Computed values

Sc2InHf2N3 (P63/mmc) by r²SCAN => energy of formation -1.65 eV/atom
CoInGaO<sub>4</sub> (No. 10) by HSE06 => energy of formation -1.73 eV/atom
Ni13Pd3B (R-3m) by r²SCAN => energy of formation 0.02 eV/atom
Ba2Bi3SbO12 (P-31m) by r²SCAN+rVV10 => energy of formation -1.69 eV/atom
Mg<sub>31</sub>SnTe<sub>24</sub>S<sub>8</sub> (No. 8) by HSEsol => energy of formation -1.08 eV/atom
CaY7Bi8 (Fm-3m) by r²SCAN => energy of formation -1.10 eV/atom
CuIn<sub>5</sub>S<sub>8</sub> thiospinel by r²SCAN+rVV10 => energy of formation -0.75 eV/atom
Zn<sub>3</sub>BeAl<sub>8</sub>O<sub>16</sub> (No. 122) by r²SCAN => energy of formation -2.97 eV/atom
Hf<sub>2</sub>Si<sub>3</sub>Se (No. 63) by r²SCAN+rVV10 => energy of formation -0.86 eV/atom
ordered Mg<sub>0.5</sub>Zn<sub>0.5</sub>BeTe<sub>2</sub> (No. 4) by r²SCAN => energy of formation -0.61 eV/atom
Zn4Ta2O9 (Pbcn) by r²SCAN => energy of formation -2.30 eV/atom
tetragonal STO (No. 140) by r²SCAN+U => energy of formation -3.46 eV/atom; vs lab value: SrTiO3 (Pm-3m): formation enthalpy -1671 kJ/mol (298 K, Kubaschewski's thermochemical tables)